DFT-r2SCAN gives BaCu3PSe5 (P-1) an E_f of -0.6 eV per atom.
DFT-r2SCAN gives MgCo₃Zn₂ (P6/mmm) an E_f of 0.1 eV per atom.
r2SCAN+U+rVV10 gives TiSO₄ (Fmm2) an E_f of -2.2 eV per atom.
DFT-r2SCAN gives ThScAu₂InSn (P3m1) an E_f of -0.7 eV per atom.
DFT-r2SCAN predicts that ScW₂N₅ (C2/c) has an E_f of -0.8 eV per atom.
DFT-r2SCAN predicts that h-indium manganite (P6₃cm) has an E_f of -2.0 eV per atom.
r2SCAN+U gives Fe3O4 (C2/m) an E_f of -1.6 eV per atom. Experimentally, Fe3O4 (Fd-3m) has a formation enthalpy of -1118.4 kJ/mol.
r2SCAN+rVV10 predicts that Pt₂SnVSe₆ (Pm) has an E_f of -0.6 eV per atom.
DFT-PBEsol predicts that Fe6GaH (R-3) has an E_f of 0.0 eV per atom.
r2SCAN+U predicts that NaMn₂ScO₄ (R-3m) has an E_f of -2.6 eV per atom.
r2SCAN+U predicts that V₂SiO₆ (C2) has an E_f of -2.6 eV per atom.
DFT-r2SCAN predicts that Ti₂NbMo (F-43m) has an E_f of 0.0 eV per atom.
r2SCAN+rVV10 gives chalcopyrite magnesium germanium arsenide an E_f of -0.3 eV per atom.
r2SCAN+rVV10 gives CrZr₂AsSe₄ (P3m1) an E_f of -1.3 eV per atom.
DFT-r2SCAN predicts that Ag₂HfSiO₅ (P2₁/c) has an E_f of -2.3 eV per atom.
DFT-r2SCAN gives Ir₃O₅ (Pm) an E_f of -0.8 eV per atom.
DFT-r2SCAN predicts that copper aluminum ditelluride (I-42d) has an E_f of -0.4 eV per atom.
DFT-r2SCAN predicts that CaMgCoSnS₄ (I-4m2) has an E_f of -1.1 eV per atom.
DFT-r2SCAN predicts that U3N5 (P21/c) has an E_f of -1.7 eV per atom.
r2SCAN+U gives ScTiOsO₆ (P4₂nm) an E_f of -2.7 eV per atom.
r2SCAN+rVV10 predicts that magnesium antimonate (Pbcn) has an E_f of -2.0 eV per atom. As measured, MgSb2O6 (bystromite (tetragonal), P42/mnm) has a formation enthalpy of -1743 kJ/mol, or -2.007 eV/atom (powder, 298.15 K, high-temperature oxide melt solution calorimetry).
r2SCAN+rVV10 gives La₂Ni₂Se₅ (Pnma) (spin polarization neglected) an E_f of -1.4 eV per atom.
r2SCAN+rVV10 gives CuAl2SbO6 (P-1) an E_f of -2.3 eV per atom.
r2SCAN+rVV10 predicts that NiRh₄Bi₅ (C2/c) has an E_f of -0.1 eV per atom.